First-principles data

Within r2SCAN meta-GGA, PtNi2CuAl4 [P4mm] is found to have an energy of formation of -0.65 eV per atom.

MnFePd2 [I4/mmm] was studied in DFT (PBEsol) (remark: not the ground state; doubtful: it relaxed to a cell whose proportions differ from the given one's by over 8%), where its energy of formation equals -0.01 eV per atom.

Within rSCAN, Au6InSn [Cmmm] (remark: doubtful: it includes the strain energy of another functional's geometry) is found to have an energy of formation of -0.07 eV per atom.

Within DFT-LDA, HfZr5N5 [C2/m] (remark: doubtful: it includes the strain energy of another functional's geometry) is found to have an energy of formation of -2.24 eV per atom.

Within optPBE-vdW, TaTiWMo5 [I4mm] is found to have an energy of formation of -0.14 eV per atom.

Within PET-OMAD-S (machine-learned potential), IrPt [Pm-3m] is found to have an energy of formation of 0.41 eV per atom.

Li2HgSnSSe3 [Cm] was studied in r2SCAN meta-GGA, where its energy of formation equals -0.82 eV per atom.

Sc5In4Tl [P4/mmm] was studied in OFR2 (remark: doubtful: it includes the strain energy of another functional's geometry), where its energy of formation equals -0.46 eV per atom.

Within HSE06 hybrid DFT, Pt3Cu5 [Cmmm] (remark: doubtful: it includes the strain energy of another functional's geometry) is found to have an energy of formation of -0.17 eV per atom.

Ba2Pt3HgSn4 [P-4m2] was studied in r2SCAN meta-GGA, where its energy of formation equals -0.76 eV per atom.

Within DFT-LDA, Ta2W3Al2 [R-3m] is found to have an energy of formation of 0.01 eV per atom.

Al3P2Sb [Immm] was studied in DFT-LDA, where its energy of formation equals -0.23 eV per atom.

gallium orthoniobate [Cmmm] was studied in HSE06 hybrid DFT, where its energy of formation equals -2.38 eV per atom.

Pb4Hg2SeTe5 [Cm] was studied in r2SCAN meta-GGA, where its energy of formation equals -0.32 eV per atom.

ScAgNiGa [P-6m2] was studied in TM (remark: doubtful: it includes the strain energy of another functional's geometry), where its energy of formation equals -0.38 eV per atom.

Within r2SCAN meta-GGA, lanthanum gallium oxide [Imma] is found to have an energy of formation of -3.02 eV per atom.

CuNiCo2O4 [P2/m] was studied in DFT (PBEsol), where its energy of formation equals -0.94 eV per atom.

Within BEEF-vdW, SrRuAs [P4/nmm] is found to have an energy of formation of -0.62 eV per atom.

Rb4AuH3 [Fmmm] was studied in MS0 (remark: doubtful: it includes the strain energy of another functional's geometry), where its energy of formation equals -0.22 eV per atom.

TaSn2PtSe8 [P3m1] was studied in HSE06 hybrid DFT (remark: doubtful: it includes the strain energy of another functional's geometry), where its energy of formation equals -0.50 eV per atom.

Co6NbSi4 [P-6m2] was studied in BEEF-vdW (remark: doubtful: it includes the strain energy of another functional's geometry), where its energy of formation equals -0.46 eV per atom.

ZrNiSi2 [Cmcm] was studied in MACE-MPA-0 (machine-learned potential), where its energy of formation equals -0.75 eV per atom.

Within MACE-MPA-0 (machine-learned potential), Fe6Co5Ni [Immm] is found to have an energy of formation of -0.04 eV per atom.

C2N2O3 [Pnma] was studied in DFT-LDA (remark: doubtful: it includes the strain energy of another functional's geometry), where its energy of formation equals 0.34 eV per atom.

Within PBEsol+D3, RbKC2 [Cc] (remark: doubtful: it includes the strain energy of another functional's geometry) is found to have an energy of formation of 0.38 eV per atom.

Within BLYP, hafnium(IV) oxide [Pca2_1] (remark: doubtful: it includes the strain energy of another functional's geometry) is found to have an energy of formation of -3.63 eV per atom. Measurements on HfO2 (P21/c) find a formation enthalpy of -1145 kJ/mol (298 K, Barin thermochemical tables).

CaPtSi3 [Cmmm] was studied in HSE06 hybrid DFT, where its energy of formation equals -0.63 eV per atom.

Cu2CdGeTe4 [Ama2] was studied in DFT (PBEsol), where its energy of formation equals -0.11 eV per atom.

Sc2TiPd [P4/mmm] was studied in DFT (PBEsol), where its energy of formation equals -0.37 eV per atom.

Within DFT-LDA, titanium triselenide [Cmcm] is found to have an energy of formation of -0.90 eV per atom.

Within r2SCAN meta-GGA, HfTiNi2Cu2In2 [I-4] is found to have an energy of formation of -0.19 eV per atom.

MnBi2O6 [P-31m] was studied in DFT (PBEsol) (remark: not the ground state), where its energy of formation equals -1.07 eV per atom.